| compound | space group | theory | V/N [Å³/atom] | experiment |
|---|---|---|---|---|
| CdCs₂Ge₃Se₈ | P2₁2₁2₁, No. 19 | BEEF-vdW | 35.6 | volume 31.10 Å³/atom (293 K, diffraction) |
| In₃Pd₂ | P3̄m1, No. 164 | PBE+D3 | 19.9 | - |
| α-GeSe | Pnma, No. 62 | vdW-DF3-opt2 | 23.3 | volume 22.91 Å³/atom (diffraction) |
| MgBaF₄ | Cmc2₁, No. 36 | PBEsol, at 300 K with vibrations, on the crystal relaxed again in that | 14.8 | volume 14.43 Å³/atom (10 K, diffraction) |
| B1 KF | - | vdW-DF3-opt2 | 18.7 | volume 19.11 Å³/atom (diffraction) |
| Bi2Ge3O9 | P63/m | r²SCANh | 14.9 | volume 14.86 Å³/atom (diffraction) |
| rocksalt ThN | - | rVV10 | 17.8 | volume 17.01 Å³/atom (diffraction) |
| Be₄B | P4/nmm, No. 129 | vdW-DF3-opt2 | 7.8 | volume 8.00 Å³/atom (diffraction) |
| W₂BiSmO₉ | Pnma, No. 62 | BEEF-vdW | 14.8 | volume 14.09 Å³/atom (293 K, diffraction) |
| YbPO4 | I41/amd | SCAN | 11.4 | volume 11.52 Å³/atom (diffraction) |
| Li₂SiO₃ | Cmc2₁, No. 36 | RPBE | 10.6 | volume 9.84 Å³/atom (diffraction) |
| CdI2-type TiCl2 | P-3m1 | HSEsol | 23.8 | - |
| β-brass (ZnCu) | - | MS2 | 12.2 | volume 12.77 Å³/atom (diffraction) |
| NaCl-type PrAs | - | revPBE+D3 | 26.9 | volume 26.96 Å³/atom (diffraction) |
| Ni2TiAl | Fm-3m | r²SCAN+rVV10 | 12.4 | - |
| CoSn-type PbRh | - | hybrid DFT (HSE06) | 20.6 | volume 20.61 Å³/atom (diffraction) |
| K₂B₄O₇ | P1̄, No. 2 | vdW-DF3-opt2 | 11.8 | volume 11.92 Å³/atom (diffraction) |
| AlHfAu₂ | Fm3̄m, No. 225 | B3LYP | 18.5 | - |
| antifluorite SnMg₂ | Fm3̄m, No. 225 | DFT (r2SCAN) | 25.8 | volume 25.80 Å³/atom (diffraction) |
| Mn₃B₄ | Immm, No. 71 | vdW-DF3-opt2 | 7.8 | volume 8.24 Å³/atom (diffraction) |
| Sn₇Ru₃ | Im3̄m, No. 229 | PET-MAD (a learned potential that was trained on r²SCAN), at its own relaxed structure and not DFT's | 20.6 | volume 20.46 Å³/atom (293 K, diffraction) |
| stibnite Sb₂S₃ | Pnma, No. 62 | DFT (r2SCAN) | 26.0 | volume 24.37 Å³/atom (diffraction) |
| BiPS₄ | Ibca, No. 73 | AM05 | 24.1 | volume 24.13 Å³/atom (diffraction) |
| orthorhombic perovskite ScNdO₃ | - | BLYP | 13.6 | volume 12.91 Å³/atom (diffraction) |
| LiMgPO4 | Pnma | PBE+D3 | 10.0 | volume 10.05 Å³/atom (diffraction) |
| AlScO₃ perovskite | Pnma, No. 62 | MS2 | 9.3 | volume 9.30 Å³/atom (283 K, diffraction) |
| Zn₂MoO₇Te | P2₁, No. 4 | vdW-DF3-opt2 | 14.2 | volume 14.14 Å³/atom (293 K, diffraction) |
| fcc Cs | - | HSE06+D3 | 109.2 | Cs (Im-3m): volume 110.45 Å³/atom (5 K, diffraction) |
| hexagonal WC | P-6m2 | r²SCAN0 | 10.2 | volume 10.38 Å³/atom (300 K, diffraction) |
| Si | - | BLYP | 21.2 | volume 20.02 Å³/atom (diffraction) |
| hexagonal ReB₂ | - | PET-MAD (a learned potential that was trained on r²SCAN), at its own relaxed structure and not DFT's | 9.1 | volume 9.08 Å³/atom (diffraction) |
| Bi₂Mg₂Ca | P3̄m1, No. 164 | DFT (r2SCAN) | 30.1 | volume 29.57 Å³/atom (173 K, diffraction) |